## NaVSi2O6 (C2/c)
RPBE results
cell length a: 9.885 angstrom
unit-cell edge length b: 8.895 angstrom
cell parameter along the c axis: 5.408 angstrom
unit-cell angle β: 106.76 °
experiment: a = 9.634, b = 8.741, c = 5.296 Å (on the paper's own axes)

## CsCdAuS<sub>2</sub> (Cmme)
MS2 results
cell length a: 6.589 angstrom
unit-cell edge length b: 14.219 angstrom
cell parameter along the c axis: 6.020 angstrom
experiment: a = 6.583, b = 14.055, c = 6.037 Å (diffraction, on the paper's own axes)

## cotunnite-type PbBr2 (Pnma)
r2SCAN results
cell length a: 8.142 angstrom
unit-cell edge length b: 4.740 angstrom
cell parameter along the c axis: 9.798 angstrom
experiment: a = 8.068, b = 4.767, c = 9.466 Å (on the paper's own axes)

## CoTiO3 (R-3)
r2SCAN results
cell length a: 5.052 angstrom
cell parameter along the c axis: 13.833 angstrom
experiment: a = 5.066, c = 13.918 Å (ilmenite type, 298 K, X-ray diffraction)

## orthorhombic LaGaO3 (Pnma)
revPBE+D3 results
cell length a: 5.538 angstrom
unit-cell edge length b: 7.823 angstrom
cell parameter along the c axis: 5.532 angstrom
experiment: a = 3.875 Å (perovskite, on the paper's own axes)

## wurtz-kesterite Li<sub>2</sub>ZnSnSe<sub>4</sub>
revPBE+D3 results
cell length a: 6.635 angstrom
unit-cell edge length b: 6.961 angstrom
cell parameter along the c axis: 10.509 angstrom
unit-cell angle β: 129.04 °
experiment: a = 6.685, b = 7.03 Å (single crystal, 296 K, single-crystal X-ray diffraction, on the paper's own axes)

## NaCl-type neodymium mononitride
BLYP results
cell length a: 5.229 angstrom
experiment: a = 5.15 Å (NaCl type)

## orthorhombic potassium cyanide (Pmmn)
LDA results
cell length a: 4.011 angstrom
unit-cell edge length b: 5.853 angstrom
cell parameter along the c axis: 5.184 angstrom
experiment: a = 4.187 Å (45 K, time-of-flight neutron powder diffraction, on the paper's own axes)

## wulfenite (lead(II) molybdate) (I4<sub>1</sub>/a)
vdW-DF2 results
cell length a: 5.589 angstrom
cell parameter along the c axis: 12.519 angstrom
experiment: a = 5.435, c = 12.11 Å (wulfenite)

## CsCl-type ScPd
BEEF-vdW results
cell length a: 3.329 angstrom
experiment: a = 3.282 Å (CsCl type)

## Cs2HfF6 (P-3m1)
SCAN results
cell length a: 6.341 angstrom
cell parameter along the c axis: 4.956 angstrom
experiment: a = 6.39, c = 5 Å (diffraction)

## L12 uranium trialuminide
revPBE+D3 results
cell length a: 4.197 angstrom
experiment: a = 4.29 Å (AuCu3 type, given as U-U distance)

## chalcopyrite LiGaTe2 (I-42d)
HSE06 results
cell length a: 6.377 angstrom
cell parameter along the c axis: 11.821 angstrom
experiment: a = 6.338, c = 11.701 Å (chalcopyrite, 300 K, powder XRD)

## alpha-sodium iridate
optB88-vdW results
cell length a: 5.508 angstrom
unit-cell edge length b: 9.505 angstrom
cell parameter along the c axis: 5.572 angstrom
unit-cell angle β: 109.58 °
experiment: a = 5.427, b = 9.395, c = 5.614 Å (monoclinic honeycomb, single crystal, x-ray diffraction, on the paper's own axes)

## triphylite (LFP)
r²SCANh results
cell length a: 10.269 angstrom
unit-cell edge length b: 5.982 angstrom
cell parameter along the c axis: 4.667 angstrom
experiment: a = 10.324, b = 6.006, c = 4.69 Å (293 K, diffraction, on the paper's own axes)

## α-titanium aluminum carbide 312
RPBE results
cell length a: 3.098 angstrom
cell parameter along the c axis: 18.798 angstrom
experiment: a = 3.075, c = 18.567 Å (312 MAX phase, hexagonal, 300 K, powder XRD)

## CaZn<sub>2</sub> (Imma)
SCAN results
cell length a: 4.508 angstrom
unit-cell edge length b: 7.291 angstrom
cell parameter along the c axis: 7.375 angstrom
experiment: a = 4.591, b = 7.337, c = 7.667 Å (on the paper's own axes)

## rock-salt YSb (Fm-3m)
BLYP results
cell length a: 6.309 angstrom
experiment: a = 6.163 Å (rock salt, powder XRD refinement)

## CeRhIn<sub>5</sub> (P4/mmm)
PBEsol results
cell length a: 4.628 angstrom
cell parameter along the c axis: 7.431 angstrom
experiment: a = 4.652, c = 7.544 Å (single crystal, single-crystal X-ray diffraction)

## rock-salt VN (Fm-3m)
r²SCAN0 results
cell length a: 4.196 angstrom
experiment: a = 4.14 Å (cF8)

## MnBr2 (P-3m1)
rev-vdW-DF2 results
cell length a: 3.829 angstrom
cell parameter along the c axis: 6.221 angstrom
experiment: a = 3.869 Å (CdI2 type)

## NaScSe<sub>2</sub>O<sub>6</sub> (Pnma, No. 62)
rVV10 results
cell length a: 12.758 angstrom
unit-cell edge length b: 5.574 angstrom
cell parameter along the c axis: 8.218 angstrom
experiment: a = 12.807, b = 5.465, c = 8.141 Å (298 K, diffraction, on the paper's own axes)

## permingeatite (Cu<sub>3</sub>SbSe<sub>4</sub>)
vdW-DF2 results
cell length a: 5.933 angstrom
cell parameter along the c axis: 11.812 angstrom
experiment: a = 5.654, c = 11.256 Å (298 K)

## Li<sub>2</sub>In<sub>2</sub>SiS<sub>6</sub> (Cc)
PBE results
cell length a: 12.273 angstrom
unit-cell edge length b: 7.143 angstrom
cell parameter along the c axis: 12.253 angstrom
unit-cell angle β: 110.06 °
experiment: a = 12.074, b = 7.022, c = 12.08 Å (single crystal, 296 K, single-crystal diffraction, on the paper's own axes)

## Ag3VO4 (C2/c)
PBE+U results
cell length a: 10.504 angstrom
unit-cell edge length b: 5.132 angstrom
cell parameter along the c axis: 10.206 angstrom
unit-cell angle β: 116.43 °
experiment: a = 10.176, b = 4.978, c = 10.214 Å (single crystal, 100 K, single-crystal X-ray diffraction, on the paper's own axes)

## Ni2TaAl (Fm-3m)
PBE0 results
cell length a: 5.933 angstrom
experiment: a = 5.96 Å

## Ni2SiO4 (Fd-3m)
revPBE results
cell length a: 8.179 angstrom
experiment: a = 8.043 Å (γ (spinel), 296 K, X-ray diffraction)

## sodium bromate (P2<sub>1</sub>3)
LDA results
cell length a: 6.492 angstrom
experiment: a = 6.733 Å (cubic)

## Lu<sub>5</sub>Sn<sub>3</sub> (P6<sub>3</sub>/mcm)
revPBE+D3 results
cell length a: 8.658 angstrom
cell parameter along the c axis: 6.254 angstrom

## cubic CoSe2 (Pa-3)
LDA results
cell length a: 5.683 angstrom
experiment: a = 5.861 Å (pyrite)

## palladosilicide (palladium silicide)
BLYP results
cell length a: 6.600 angstrom
cell parameter along the c axis: 3.655 angstrom
experiment: a = 6.49, c = 3.45 Å (C22 type)

## NaSmP2S6 (P21/c)
PBE results
cell length a: 12.006 angstrom
unit-cell edge length b: 7.419 angstrom
cell parameter along the c axis: 11.178 angstrom
unit-cell angle β: 112.57 °